Task: estimate the LDA result for Au<sub>5</sub>Ag<sub>4</sub>Sb [P3m1].
Answer: average DOS within approximately ±0.2 eV of the Fermi level 0.262 states/eV per atom

Q: What does PBEsol give for titanium disulphide [P4<sub>2</sub>/mnm]?
A: The average DOS within approximately ±0.2 eV of the Fermi level is 0.135 states/eV per atom.

Task: estimate the PBEsol result for GeSeS [P2/m] (at the lattice parameters of PbSeS) (remark: doubtful: the gap is so narrow that the bands may be inverted).
Answer: conduction-band effective mass 0.11 m0

Q: What does vdW-DF2 give for As<sub>2</sub>Te<sub>5</sub> [C2/m] (remark: doubtful: it includes the strain energy of another functional's geometry)?
A: The formation energy per atom is 0.21 eV/atom.

Task: estimate the SevenNet-l3i5 (machine-learned potential) result for Co4PtNi4 [I4/mmm] (remark: without LO-TO splitting).
Answer: highest phonon wavenumber at q = 0 (without LO–TO splitting) 331 cm^-1

Q: What does LDA give for HgZn<sub>3</sub>S<sub>3</sub>Se [P3m1]?
A: The atomic volume is 20.6 Å³/atom.

Q: What does LDA give for Mn<sub>2</sub>CoMg [F-43m] (remark: not the ground state; doubtful)?
A: The atomic volume is 11.5 Å³/atom.

Q: What does PBEsol give for Zn<sub>2</sub>SnSSe<sub>2</sub> [Imm2]?
A: The atomic volume is 20.1 Å³/atom.

Task: estimate the MEAM (force field) result for rocksalt columbium carbide (shear strain of +2.25% between the [110] and [001] directions).
Answer: E<sub>strained</sub> − E<sub>unstrained</sub> 3.235 meV atom⁻¹ and shear stress component 3.878 GPa

Task: estimate the r²SCAN result for ZrNb<sub>2</sub>MoB<sub>4</sub> [R-3m].
Answer: average DOS within approximately ±0.2 eV of the Fermi level 0.270 states/eV per atom

Q: What does PBEsol give for Co5In2Ni [R3m] (-2% biaxial strain in the (10-10) plane)?
A: The c lattice constant is 47.51 angstrom, the ρ is 9.369 g/cm^3, the average nearest-neighbour interatomic distance is 2.448 angstrom, the shortest Co–X distance (X in the first shell) is 2.360 angstrom, the longest Co–X distance (X = first-shell neighbor) is 2.779 angstrom and the strain along the (10-10) plane normal is 2.651 %.

Task: estimate the HSE06 result for RbCo<sub>3</sub>O<sub>6</sub> [C2/m] (+1% biaxial strain parallel to (010)) (remark: doubtful: the run may have ended in a false, metastable or unconverged electronic or spin state).
Answer: maximum spin magnetic moment on a single atom 1.042 Bohr magnetons

Q: What does r²SCAN give for BaTaNO<sub>2</sub> [P4/mmm]?
A: The formation energy per atom is -2.62 eV/atom.

Task: estimate the HSE06 result for Ti<sub>6</sub>FeGa<sub>2</sub> [P-62m].
Answer: formation energy per atom -0.22 eV/atom

Task: estimate the BEEF-vdW result for AuAg [I4<sub>1</sub>/amd] (I41/amd symmetry prior to optimization).
Answer: average DOS within approximately ±0.2 eV of the Fermi level 0.267 states/eV per atom, mean carrier speed at the Fermi energy 12.03 10⁵ m/s, G<sub>Hill</sub> 24.63 GPa, isotropic Young's modulus in the Voigt–Reuss–Hill (VRH) scheme 68.02 GPa, elastic stiffness coefficient c<sub>11</sub> 114.5 GPa and elastic stiffness coefficient c<sub>12</sub> 82.49 GPa

Task: estimate the LDA result for NbSiSe [P4/nmm] (remark: doubtful: it includes the strain energy of another functional's geometry).
Answer: formation energy per atom -0.73 eV/atom

Q: What does PET-MAD-S 1.6 (machine-learned potential) give for Ag2CuGeSe2Te2 [P1] (remark: without LO-TO splitting)?
A: The highest phonon wavenumber at q = 0 (without LO–TO splitting) is 248 cm^-1.

Q: What does SG4 give for Sc<sub>2</sub>AuIn<sub>8</sub> [P4/mmm]?
A: The lowest ω<sub>opt</sub>(Γ) (< 0 if imaginary) is 42.89 cm^-1.

Task: estimate the PET-MAD-S 1.6 (machine-learned potential) result for Y<sub>4</sub>BSeS<sub>2</sub> [Imma] (Imma ordering, 62% unlike pairs).
Answer: v<sub>t</sub> (polycrystal) 3.169 km s⁻¹ and Θ<sub>D</sub> (elastic) 375.9 K

Task: estimate the WC result for Pb<sub>2</sub>CGe [R3m] ([0001] axis strained uniaxially by -1.5%).
Answer: average DOS within approximately ±0.2 eV of the Fermi level 0.224 states/eV per atom and mean carrier speed at the Fermi energy 5.485 10⁵ m/s

Q: What does PBEsol give for Hf<sub>2</sub>TiRu [P4/mmm]?
A: The compression modulus is 147 GPa.

Task: estimate the SG4 result for Lu<sub>2</sub>Sc<sub>6</sub>SbAs<sub>7</sub> [Imm2] ([010] axis strained uniaxially by +2%).
Answer: E<sub>strained</sub> − E<sub>unstrained</sub> 4.302 meV atom⁻¹ and uniaxial stress (tension positive) 3.430 GPa

Task: estimate the r²SCAN result for BaSrRu<sub>2</sub>O<sub>6</sub> [P6<sub>3</sub>/mmc] (under 2 GPa).
Answer: a 5.648 angstrom, c lattice constant 9.346 angstrom, ρ 6.728 g/cm^3, average nearest-neighbour interatomic distance 2.147 angstrom, shortest O–X distance (X in the first shell) 1.969 angstrom and longest O–X distance (X = first-shell neighbor) 1.992 angstrom

Q: What does PBEsol+SOC give for Ce<sub>2</sub>GeCl<sub>2</sub> [P-3m1] (under 6 GPa)?
A: The average DOS within approximately ±0.2 eV of the Fermi level is 2.885 states/eV per atom, the maximum spin magnetic moment on a single atom is 0.720 Bohr magnetons and the maximum on-site orbital magnetic moment (absolute value) is 0.690 Bohr magnetons.

Q: What does HSE06 give for Tl<sub>2</sub>CuNiCl<sub>6</sub> [P-3m1]?
A: The magnetic moment is 0.30 μB per atom.

Task: estimate the WC result for LaNiCu<sub>2</sub> [R3m].
Answer: average DOS within approximately ±0.2 eV of the Fermi level 0.519 states/eV per atom and mean carrier speed at the Fermi energy 3.596 10⁵ m/s

Task: estimate the r2SCAN+rVV10 result for C<sub>6</sub>H<sub>12</sub>O<sub>6</sub>Re<sub>2</sub>S<sub>2</sub> [P-1] (under 2 GPa).
Answer: a 5.797 angstrom, b 7.068 angstrom, c lattice constant 7.477 angstrom, ρ 3.707 g/cm^3, average nearest-neighbour interatomic distance 1.296 angstrom and shortest C–X distance (X in the first shell) 1.085 angstrom
In the lab, C6H12O6Re2S2 (P-1) shows a = 6.044, b = 7.345, c = 7.84 Å (single crystal, 173 K, single-crystal X-ray diffraction, on the paper's own axes).

Task: estimate the r2SCAN+D3(BJ) result for C9H8INO2S [P-1] (at 1.5 GPa).
Answer: a 4.067 angstrom, b 8.938 angstrom, c lattice constant 13.32 angstrom, ρ 2.240 g/cm^3, average nearest-neighbour interatomic distance 1.243 angstrom and shortest H–X distance (X in the first shell) 1.086 angstrom
Experimentally, C9H8INO2S (P-1) has a = 4.313, b = 9.435, c = 13.821 Å (298 K, on the paper's own axes).

Q: What does rVV10 give for NiCuAl [Imma]?
A: The average DOS within approximately ±0.2 eV of the Fermi level is 0.520 states/eV per atom.

Task: estimate the r2SCAN-L result for VMo2TaSe8 [P3m1] (on the lattice of VMo2TaS8).
Answer: magnetic moment 0.11 μB per atom

Task: estimate the LDA result for Mo2ReS4Se2 [Cm] ((001) biaxial strain, ε = +1.5%) (remark: doubtful: the average over energy may be far from the value at the Fermi level itself, and can even change the other way).
Answer: average DOS within approximately ±0.2 eV of the Fermi level 0.584 states/eV per atom

Task: estimate the rigid-ion Morse (force field) result for Mg<sub>4</sub>SiGeO<sub>8</sub> [F-43m] (-0.75% biaxial strain parallel to (001)).
Answer: E<sub>strained</sub> − E<sub>unstrained</sub> 1.021 meV atom⁻¹ and direction-averaged in-plane stress σ<sub>ip</sub> (positive for tension) -2.204 GPa